| Crystal | Symmetry | System | Functional | Result | measured |
|---|---|---|---|---|---|
| Ti8N7 | P4/mmm | - | r2SCAN meta-GGA | average volume per atom 10.1 Å³/atom | - |
| Li2GaNb3O10 | I-4m2 | - | DFT (PBEsol) | formation energy -2.38 eV per atom | - |
| NaGa3(N3)N3 | Pmn21 | - | r2SCAN meta-GGA | shear modulus G 37 GPa; E 97 GPa | - |
| Ag2ZnGeTe4 | I-4 | temperature: 300, bands: hse06, carriers: electrons, doping: 19 | perturbation theory (r2SCAN) | high-frequency dielectric constant used as input to AMSET 11.8 | - |
| LiPdBe2 | Fm-3m | - | r2SCAN meta-GGA | total magnetic moment per atom 0.00 μB/atom | - |
| BaBi2O6 | P-31m | - | r2SCAN meta-GGA | average volume per atom 17.5 Å³/atom | - |
| TlPb | P63/mmc | - | r2SCAN meta-GGA | average volume per atom 30.6 Å³/atom | - |
| LiHf3AlC4 | R3m | - | phonons alone in r2SCAN, at 300 K | mean free path of conduction electrons at 300 K with the r2SCAN meta-GGA 8.0 nm | - |
| cubic Laves phase PuCo2 | - | - | r2SCAN meta-GGA | highest magnetic moment on any atom 5.07 μB; Js 0.77 T; absolute DOS spin polarization at EF 92 % | - |
| KSbTe | P21/m | - | r2SCAN+rVV10 | average volume per atom 37.8 Å³/atom | - |
| AgNiVO4 (001) | Pnma | - | r2SCAN+U | surface energy σ 0.81 J m-2 | - |
| MoO3 (010) | Pc | - | r2SCAN meta-GGA | surface energy σ 0.35 J m-2 | - |
| MgBe3Se4 | P-43m | - | r2SCAN meta-GGA | crystal density 3.93 g/cm3; E_compound − E_competing phases 77 meV per atom; E_coh per atom 3.90 eV per atom | - |
| CsNa2Be6(BO3)5 | C2 | - | r2SCAN meta-GGA | average volume per atom 11.2 Å³/atom | volume 11.24 Å³/atom (293 K, diffraction) |
| Te4S | P3221 | temperature: 300, bands: hse06, carriers: holes, doping: 19 | strained cells' stresses (r2SCAN+rVV10) | longitudinal modulus M passed to AMSET 40 GPa | - |
| CsKSb | P63/mmc | - | a fit to the RPA's screening (on r2SCAN's bands) | range-separation parameter of the model dielectric function 1.07 Å⁻¹ | - |